r²SCAN gives In substituting for Mn (InMn) in manganese dichloride (space group Ccce) (substitution level 1/8) a total spin magnetic moment of the cell of 4 μ_B and a max. atomic spin moment m$_{s}$ of 4.417 μ_B.
LDA gives the (100) surface of WTi5C6 (space group C2/m) (6.4 Å film) a workfunction of 4.3 eV.
r²SCAN gives Te substituting for Se (TeSe) in a sheet of gallium(II) selenide (substitution level 1/18) (remark: doubtful) an ionization potential (IP) of 6.0 eV.
PBEsol gives TiAl3-type NbGa$_{3}$ a mean density of states in a window of roughly ±0.2 eV centred on E$_{F}$ of 0.167 states/eV per atom.
PBEsol gives a neutral Li monovacancy (VLi) (site 3 of 6) in Li$_{6}$SbAsO$_{8}$ (space group P2) (periodic cell with 32 atoms) a total spin magnetic moment of the cell of 0.999 μ_B and a max. atomic spin moment m$_{s}$ of 0.165 μ_B.
PET-OMat-S (machine-learned potential) predicts that CrFeSb$_{2}$ (space group P-3m1) has an elastic stiffness constant C$_{44}$ of 88.39 GPa, a Poisson's ratio (Voigt–Reuss–Hill average) of 0.212, a longitudinal sound velocity v$_{l}$ (polycrystalline) of 4.520 km/s, a S-wave velocity of the polycrystalline material of 2.733 km/s and a θ$_{D}$ from elastic constants of 338.0 K.
PBEsol+D3(BJ) predicts that a 2D form of LiO$_{4}$I (space group I4$_{1}$/a) (4-layer stack) has an electron affinity (EA) of 6.5 eV.
LDA gives the (11-20) surface plane of PtAu (space group P-6m2) (9.7 Å thick film) a workfunction of 5.3 eV.
PBEsol gives the (10-10) surface plane of tungsten mononitride (space group P6$_{3}$mc) (7.5 Å thick film) a surface energy γ of 1.6 J/m².
HSE06 predicts that P substituting for S (PS) in KYS$_{2}$ (space group R-3m) (substitution level 1/26) has a calculated largest gap near E$_{F}$ of 1.785 eV, a calculated ε(lowest unoccupied) − ε(highest occupied) of 1.088 eV, a total spin magnetic moment of the cell of 1 μ_B and a max. atomic spin moment m$_{s}$ of 0.307 μ_B. As measured, KYS2 (R-3m) has a band gap of 4.01 eV (doped, band edge in photoluminescence excitation).
MACE-MPA-0 (machine-learned potential) gives MnFe$_{5}$ (space group P2/m) a volume per atom of 12 Å^3/atom.
PBE gives the (0001) surface plane of titanium (space group P6/mmm) (6.5 Å thick film) a workfunction of 3.4 eV. As measured, Ti (P63/mmc) has a work function of 4.45 eV ((0001) face).
PBEsol predicts that a neutral Ti vacancy in rock-salt TiN (space group Fm-3m) (32-atom cell, N-rich) has an E$_{form}$ of 0.0 eV.
PBEsol predicts that the (11-20) surface plane of Hf$_{4}$Al$_{2}$CN (space group P-3m1) (4.8 Å thick film) has a workfunction of 3.7 eV.
PET-OMat-S (machine-learned potential) predicts that HfTi$_{2}$N$_{3}$ (space group I4/mmm) (remark: without LO-TO splitting) has a highest optical phonon frequency at Γ of 587 cm^-1.
PET-OMat-S (machine-learned potential) predicts that the (10-10) surface plane of Mn$_{3}$Ni$_{6}$InGa$_{2}$ (space group P-3m1) (3.6 Å thick film) has a surface energy γ of 1.8 J/m².